At the r2SCAN level, SiO2 (silicon dioxide) (space group R32) shows an E_f of -2.96 eV per atom. As measured, SiO2 (phase not stated) has a formation enthalpy of -910.9 kJ/mol (298.15 K, solid).
According to PBE, Fe2CrO6 (space group I4_122) has a site magnetic moment (max.) of 2.82 Bohr magnetons, a saturation magnetization of 0.00 T and a ferromagnetic stabilization energy relative to the lowest competing magnetic order of -465 meV per magnetic atom.
According to r²SCAN+rVV10, LaAcAg2P4 (space group Cm) has an E_f of -0.89 eV per atom.
At the HSE06 level, PbBi2F8 (space group C2/m) shows a calculated band-gap energy of 5.78 eV.
At the r2SCAN level, TlI3Cl6 (space group R-3) shows an E_f of -0.43 eV per atom.
According to r2SCAN, SrSiOS2 (space group P21/c) has an E_f of -2.15 eV per atom.
According to r²SCAN+rVV10, Na2CdCl4 (space group I-42d) has a ρ of 2.92 g/cm³ and an E_coh per atom of 3.06 eV per atom.
According to r²SCAN+rVV10, IrSeBr (space group Pmmn) has an E_f of -0.34 eV per atom.
At the r2SCAN level, CuBr (cuprous bromide) (space group Fddd) shows an E_f of -0.30 eV per atom. In experiments on CuBr (F-43m), the formation enthalpy is -25.3 kcal/mol, or -0.549 eV/atom (298 K).
According to r2SCAN, LaPdIn (space group P-62m) (element: H) has a calculated energy gap E_g of the hydrogen-filled host of 0.00 eV.
According to r²SCAN+U, Pb2CrWO6 (space group I4mm) has a ferromagnetic stabilization energy relative to the lowest competing magnetic order of -62 meV per magnetic atom.
According to r²SCAN+U, lithiated spinel lithium cobaltate has a volume of 7.9 Å³/atom. Measurements on LiCoO2 (R-3m) find a volume of 8.06 Å³/atom (diffraction).